Task: estimate the r2SCAN+rVV10 result for Fe$_7$Ge$_3$ in R$\bar{3}$m.
Answer: Wulff-shape surface energy Σγ_hkl A$_{hkl}$/ΣA_hkl 1.65 J/m2, fraction of the Wulff shape covered by the predominant {hkl} family 32 %, flatness of the Wulff construction 1.183, elongation of the Wulff shape 1, sphericity of the Wulff shape 0.94 and formation energy E$_f$ of 5 nm NPs 0.164 eV/atom

Experiment gives VTaO5 (Pnma) a volume of 16.19 Å³/atom (diffraction).
Task: estimate the HSE06 hybrid DFT result for VTaO$_5$ in Pnma.
Answer: V/N 16.3 Å3/atom

Task: estimate the r2SCAN+rVV10 result for YMgZn17 in R3m.
Answer: elongation of the Wulff shape 1, flatness of the Wulff construction 1.016, fraction of the Wulff shape covered by the predominant {hkl} family 27 %, Wulff-shape surface energy Σγ_hkl A$_{hkl}$/ΣA_hkl 1.23 J/m2, formation energy E$_f$ of 5 nm NPs -0.008 eV/atom and sphericity of the Wulff shape 0.97

Q: What does r2SCAN meta-GGA give for Mn2Ru3Al4 in P-3m1?
A: The formation enthalpy is -0.47 eV/atom.

Q: What does G0W0@r2SCAN, with the vacuum from r2SCAN give for the tetragonal VLaO$_4$ (100) surface?
A: The ionization energy (G0W0) is 8.62 eV and the EA (G0W0) is 3.40 eV.

Task: estimate the r2SCAN meta-GGA result for Mg$_2$LaSi$_2$ in P4/mmm.
Answer: formation enthalpy -0.53 eV/atom

Q: What does r2SCAN meta-GGA give for the Bi$_2$SnRh$_3$ (110) surface in Cmcm?
A: The surface energy σ is 1.12 J/m2.

Task: estimate the optB86b-vdW result for alpha-SnSe in Pnma.
Answer: total magnetic moment per atom 0.00 μB/atom

Task: estimate the r2SCAN meta-GGA result for WVSe$_4$ in P$\bar{6}$m2.
Answer: bulk modulus B$_0$ 34 GPa

Q: What does r2SCAN+rVV10 give for Cu4HfTe4 in I-42m?
A: The V/N is 24.2 Å3/atom.

Task: estimate the r2SCAN meta-GGA result for the Au$_7$Pt$_3$ (11$\bar{2}$) surface in C2/m.
Answer: adsorption energy of the undissociated N$_2$ molecule with the r²SCAN meta-GGA -0.42 eV

Task: estimate the r2SCAN meta-GGA result for Sn$_2$CuCoHf$_2$ in P3m1.
Answer: V/N 18.2 Å3/atom

Task: estimate the py-sc-fermi, on r2SCAN's energies with HSE06's band edges result for ordered In$_{1.5}$Al$_{0.5}$O$_3$ in Ia$\bar{3}$ (put: acceptor, on: cation, density: 19, kelvin: 700, level: hse06-edges).
Answer: base-10 logarithm of the hole carrier concentration per cubic centimeter at 700 K 11.7 and E$_F$ − E$_{VBM}$ (T = 700 K) 1.33 eV

Q: What does r2SCAN meta-GGA give for ScBi$_{16}$Gd$_{15}$O$_{48}$ in R3?
A: The V/N is 15.7 Å3/atom.

Q: What does the study of adsorption in HSE06+D4 (starting from r2SCAN's structures) give for the CuZr$_2$Mg (110) surface in P4/mmm?
A: The ΔE_S* (HSE06+D4) is -3.84 eV.

As measured, SnSrO3 (Pnma) has a band gap of 4.27 eV (orthorhombic perovskite, indirect).
Task: estimate the G0W0 with spin-orbit coupling result for orthorhombic SnSrO$_3$ in Pnma.
Answer: theoretical electronic band gap 4.21 eV

Q: What does HSE06 hybrid DFT give for TaMgLaCaO$_6$ in P2$_1$?
A: The theoretical electronic band gap is 6.02 eV.

Q: What does derived from HSE06, and from the study of doping limits (r2SCAN, against HSE06's band edges) give for ilmenite-type SnMgO$_3$?
A: The energy difference between the n-type and p-type doping limits is 2.38 eV.

Task: estimate the r2SCAN meta-GGA result for Zr2Ge in I4/mcm.
Answer: formation enthalpy -0.81 eV/atom

Q: What does r2SCAN meta-GGA give for AlWSi in P3$_2$12?
A: The V/N is 14.2 Å3/atom.

Q: What does r2SCAN meta-GGA give for Ga$_3$IrSr in I4mm?
A: The formation enthalpy is -0.56 eV/atom.

Task: estimate the r2SCAN+rVV10 result for Ta$_3$Te$_4$ in P6$_3$/m.
Answer: shear modulus 44 GPa and elastic modulus (E) 110 GPa

Q: What does the study of a defect (r2SCAN, against HSE06's band edges) give for interstitial Li in beta-ZnP2 in P21/c?
A: The defect formation energy for a midgap Fermi level, minimized over the allowed atomic chemical potentials is 0.75 eV and the interstitial formation energy at mid-gap (elemental reference) is -0.38 eV.

Q: What does r2SCAN meta-GGA give for interstitial N in Be$_3$ZnO$_4$ in I$\bar{4}$2m?
A: The N binding energy (one added atom) is -5.56 eV, the ΔV on adding one N atom is 10.2 Å^3 and the change in total cell magnetisation on addition of one nitrogen atom is 1 Bohr magnetons.